Calculations on orthorhombic FeHfNi [Imma] (superlattice with a 1 + 1 repeat) with MACE-MPA-0 (machine-learned potential) yield a bulk modulus of 164 GPa.

Calculations on tetragonal As2Hg [I4_122] with PET-OMAD-S (machine-learned potential) yield a bulk modulus of 39 GPa.

With PET-OMat-S (machine-learned potential), we obtain for orthorhombic AsOsP [P2_12_12] (superlattice with a 2 + 2 repeat) a bulk modulus of 186 GPa.

With PET-MAD-S 1.6 (machine-learned potential), we obtain for orthorhombic Ag5CuInSn [Pmm2] (superlattice with a 1 + 1 repeat) a bulk modulus of 82 GPa.

With GFN1-xTB (tight binding), we obtain for hexagonal SSeW [P-6m2] (superlattice with a 2 + 2 repeat) a bulk modulus of 59 GPa.

With DFT-PBE, we obtain for tetragonal S2SeTeZn4 [P-4m2] (superlattice with a 1 + 1 repeat) a bulk modulus of 58 GPa.

With PET-OMAD-S+D3(BJ) (machine-learned potential), we obtain for cubic Bi3SbY4 [Pm-3m] a bulk modulus of 63 GPa.

With Stillinger-Weber (force field), we obtain for trigonal Hg2STe2Zn [P3m1] a bulk modulus of 53 GPa.

Calculations on TaWSi2C4 [I-4] (1 + 1 superlattice) with PET-OMAD-S (machine-learned potential) yield a bulk modulus of 213 GPa.

With PET-OMat-S (machine-learned potential), we obtain for orthorhombic Ge4NbSi4VW2 [Pmma] (superlattice with a 2 + 2 repeat) a bulk modulus of 169 GPa.

Calculations on tetragonal Si2Sn [I4_1/amd] with DFT-PBEsol yield a bulk modulus of 70 GPa.

Calculations on tetragonal AsGa2Sb [P-4m2] (superlattice with a 3 + 3 repeat) with DFT-PBE (remark: doubtful: the k-mesh, or the interpolation on it, may be too coarse) yield a bulk modulus of 52 GPa.

Calculations on CaH2 [Fm-3m] with PBE+D3(BJ) yield a bulk modulus of 47 GPa.

With PET-OMat-S (machine-learned potential), we obtain for TaWN [R3m] (1 + 1 superlattice) a bulk modulus of 277 GPa.

Calculations on monoclinic AlAsBSb [Pm] (superlattice with a 1 + 1 repeat) with PET-OMat-S (machine-learned potential) yield a bulk modulus of 68 GPa.

With SevenNet-0 (machine-learned potential), we obtain for monoclinic CuFe2Ni4Pt [P2/m] (superlattice with a 1 + 1 repeat) a bulk modulus of 204 GPa.

Calculations on Ba3SrSb2 [Immm] with MACE-MPA-0 (machine-learned potential) yield a bulk modulus of 23 GPa.

With MACE-MPA-0+D3(BJ) (machine-learned potential), we obtain for monoclinic AlAsGaIn2Sb3 [Pm] (superlattice with a 2 + 2 repeat) a bulk modulus of 52 GPa.

Calculations on trigonal BiO6Sc2Y [P-3m1] (superlattice with a 1 + 1 repeat) with MACE-MPA-0 (machine-learned potential) yield a bulk modulus of 135 GPa.

With DFT-PBEsol, we obtain for tetragonal Al2LaO6Sc [P4/mmm] (superlattice with a 1 + 1 repeat) a bulk modulus of 212 GPa.

Calculations on rhombohedral Mo2SSe2Te [R3m] (superlattice with a 1 + 1 repeat) with PET-OMAD-S+D3(BJ) (machine-learned potential) yield a bulk modulus of 71 GPa.

Calculations on orthorhombic GaSiSr [Pmma] (superlattice with a 1 + 1 repeat) with PET-OMat-S (machine-learned potential) yield a bulk modulus of 48 GPa.

With GFN1-xTB (tight binding), we obtain for GaP a bulk modulus of 69 GPa. As measured, GaP (F-43m) has a bulk modulus of 88.7 GPa.

Calculations on In3PAs2 [Imm2] with SevenNet-l3i5 (machine-learned potential) yield a bulk modulus of 50 GPa.